Ta2VO7 (space group No. 5)
functional: r2SCAN+U+rVV10
remark: the magnetic order is undecided
largest atomic magnetic moment: 0.77 μB
net magnetization: 0.09 T
energetic preference for ferromagnetism over the lowest-lying alternative ordering: 0.0 meV per magnetic atom

KTi2F7 (space group No. 10)
functional: the RPA on the volume (on r2SCAN's orbitals)
volume in the random-phase approximation: 13.29 Å3/atom

Sr4Co3RuO12 (space group No. 88)
functional: r2SCAN+U
remark: the magnetic order is undecided
largest atomic magnetic moment: 2.70 μB
net magnetization: 0.64 T
magnitude of the spin polarisation of the Fermi-level density of states: 100 %
energetic preference for ferromagnetism over the lowest-lying alternative ordering: 4 meV per magnetic atom

Mn3Te4 (space group No. 12)
functional: DFT-r2SCAN
density: 6.09 g/cm³
energy relative to competing phases: 46 meV atom⁻¹
energy of cohesion: 3.16 eV atom⁻¹
density of states at the Fermi energy: 0.40 per eV per atom

Ba3SrCu2Se4 (space group No. 1), spin-paired calculation
functional: DFT-r2SCAN
density: 5.09 g/cm³
energy of cohesion: 4.43 eV atom⁻¹
density of states at the Fermi energy: 0.059 per eV per atom

Sb4Te2S (space group No. 166)
functional: r2SCAN+rVV10
density: 6.04 g/cm³
energy relative to competing phases: 15 meV atom⁻¹
energy of cohesion: 2.88 eV atom⁻¹
density of states at the Fermi energy: 0.01 per eV per atom

Ti3Mn4AlH (space group No. 119)
functional: DFT-r2SCAN
largest atomic magnetic moment: 3.36 μB
net magnetization: 0.00 T
magnitude of the spin polarisation of the Fermi-level density of states: 0.00 %

YInW2N6 (space group No. 60)
functional: DFT-r2SCAN
magnetic moment: 0.00 μB per atom

double perovskite BYNO
functional: DFT-r2SCAN
cell volume per atom: 15.1 Å3/atom
measured: volume 14.99 Å³/atom (diffraction)

Li3MnAl3O7 (space group No. 160)
functional: DFT-HSE06
cell volume per atom: 8.5 Å3/atom

CuSbTe2 (copper antimony ditelluride) (space group No. 166)
functional: r2SCAN+rVV10
bulk modulus B: 65 GPa

Ta3N2 (space group No. 157)
functional: DFT-r2SCAN
E_form: -1.11 eV atom⁻¹